DFT results

| Formula | Symmetry | System | Method | Remark | Result | measured |
|---|---|---|---|---|---|---|
| MgZnAl4O8 | R3m | S replacing O (S_O) (next to 2 Al, 1 Mg and 1 Zn), 1/16 substitution | PBEsol | - | computed widest band gap in the vicinity of the Fermi level 2.103 eV; computed ε(lowest unoccupied) − ε(highest occupied) 2.103 eV | - |
| Sc2MoSi2 | P4/mbm | (100) surface, 13.3 Å film | HSE06 | - | work function φ 3.7 eV | - |
| Pt4Pd3 | Immm | (010) surface, 3.9 Å film | r2SCAN | - | work function φ 5.5 eV | - |
| SnAu2SbBi2 | Cm | - | HSE06 | - | computed electronic band gap 0.0 eV | - |
| La2CoAlO6 | R-3 | - | r2SCAN | doubtful: the cells may be in different spin or electronic states, so their differences needn't come from the stated change | computed widest band gap in the vicinity of the Fermi level 1.767 eV | - |
| Zr5Ru | C2/m | (100) face, 10.2 Å thin film | optB88-vdW | doubtful: it includes the strain energy of another functional's geometry | surface formation energy 1.8 J m-2 | - |
| RuTlTeO6 | P312 | neutral Li interstitial, 27-atom cell | r2SCAN | - | density of states N(E) averaged over approximately EF ± 0.4 eV 0.276 states/eV per atom; electron spin polarization in an energy window around EF -22.50 %; cell spin magnetic moment 4.126 μB; largest atomic spin magnetic moment 1.229 μB | - |
| ZrTiNi2Ge2 | P-4m2 | - | PBE0 | - | bulk elastic modulus 158 GPa | - |
| Cu2Sn3 | R-3c | (0001) face, 7.9 Å thin film | LDA | - | surface formation energy 1.1 J m-2 | - |
| Ir2InGa | P4/mmm | - | PBEsol | - | enthalpy of formation -0.2 eV per atom | - |
| Li2ZnSnS4 | Pc | Au substituting for Zn, 12.5% Au | HSE06 | - | computed widest band gap in the vicinity of the Fermi level 1.911 eV; computed ε(lowest unoccupied) − ε(highest occupied) 1.087 eV; cell spin magnetic moment 1 μB; largest atomic spin magnetic moment 0.297 μB | undoped Li2ZnSnS4 (Pc): band gap = 2.87 eV (powder, diffuse reflectance) |
| Ti2Mo5 | R-3m | (0001) face, 12.7 Å thin film | r2SCAN | - | surface formation energy 3.4 J m-2 | - |
| YGeBi | Cmcm | (001) surface, 10.4 Å film | PBEsol | - | density of states N(E) averaged over approximately EF ± 0.2 eV 0.467 states/eV per atom | - |
| Al3P2As | P-4m2 | - | LDA | - | computed widest band gap in the vicinity of the Fermi level 1.385 eV; computed ε(lowest unoccupied) − ε(highest occupied) 1.385 eV | - |
| Ag4AlIn3Se8 | C2 | - | PET-OMat-S (machine-learned potential) | - | V/N 28 Å^3/atom | - |
| Sr2AuZn4Sn3 | C222 | Co replacing Zn (Co_Zn) (site 2 of 3), 1/12 substitution | HISS | - | density of states N(E) averaged over approximately EF ± 0.4 eV 0.266 states/eV per atom; electron spin polarization in an energy window around EF -0.45 %; cell spin magnetic moment 1.971 μB; largest atomic spin magnetic moment 1.982 μB | - |
| RbCrCl3 | C2/c | (110) surface, 12.0 Å film | vdW-DF2 | not the ground state | total magnetic moment per atom 0.8 Bohr magnetons per atom | - |
| Ga4Al2P3As3 | P-4m2 | In replacing Ga (In_Ga) (site 1 of 2), 1/16 substitution | MACE-MPA-0 (machine-learned potential) | - | energy of substitution 0.5 eV | - |
| Cr3MnGa2 | P4mm | Ge substituting for Ga (next to 6 Cr, 4 Ga and 4 Mn), 1 in 8 | HSE06 | - | density of states N(E) averaged over approximately EF ± 0.4 eV 0.483 states/eV per atom | - |
| Au5Sn | R32 | Mn substituting for Au (next to 9 Au and 3 Sn), 1 in 20 | r2SCAN | doubtful | density of states N(E) averaged over approximately EF ± 0.4 eV 0.265 states/eV per atom; cell spin magnetic moment 4.864 μB | - |
| Nb2ReWSe8 | Cm | - | rVV10 | doubtful: the average over energy may be far from the value at the Fermi level itself, and can even change the other way | density of states N(E) averaged over approximately EF ± 0.4 eV 0.388 states/eV per atom | - |
| In3Ga3P2As4 | P3m1 | - | HSE06 | - | computed widest band gap in the vicinity of the Fermi level 0.811 eV; computed ε(lowest unoccupied) − ε(highest occupied) 0.811 eV | - |
| MgZn3Si2O8 | Imm2 | Au replacing Mg (Au_Mg), 1/4 substitution | LDA | doubtful: it includes the strain energy of another functional's geometry | energy of substitution 7.9 eV | - |
| NaY2AgSe4 | P2/m | neutral Y-site vacancy (V_Y) (site 1 of 2), supercell size: 32 atoms, reference: pure elements | PBEsol | - | E_form 6.4 eV | - |
| Ba2ZnO3 | C2/c | As replacing O (As_O) (site 1 of 4), 1/12 substitution | vdW-DF | - | computed widest band gap in the vicinity of the Fermi level 1.042 eV; computed ε(lowest unoccupied) − ε(highest occupied) 0.000 eV | - |
| In2GaAl5N8 | Cm | neutral N-site vacancy (V_N) (site 6 of 8), 32-atom simulation cell | B3LYP | doubtful | cell spin magnetic moment 0.500 μB; largest atomic spin magnetic moment 0.026 μB | - |
| Zr3NbTe8 | R-3m | atomically thin sheet, 1 ML | PET-OMat-S (machine-learned potential) | doubtful: it includes the strain energy of another functional's geometry | enthalpy of formation -0.8 eV per atom | - |
| BaCaF2 | R-3m | (10-10) surface, 3.8 Å film | SOGGA | - | computed electronic band gap 0.0 eV | - |
| NaBGeO4 | I-4 | - | vdW-DF-cx | - | effective mass of electrons 0.52 m₀ | - |
| Ba3Sr4O7 | Immm | Ca replacing Sr (Ca_Sr) (site 2 of 2), 1/8 substitution | r2SCAN+SOC | - | energy of substitution 0.0 eV | - |
| CaPS3 | - | sheet | LDA | - | VBM depth below vacuum 7.0 eV | - |
| Hf5ZrN6 | R32 | - | HSE06 | - | density of states N(E) averaged over approximately EF ± 0.4 eV 0.202 states/eV per atom | - |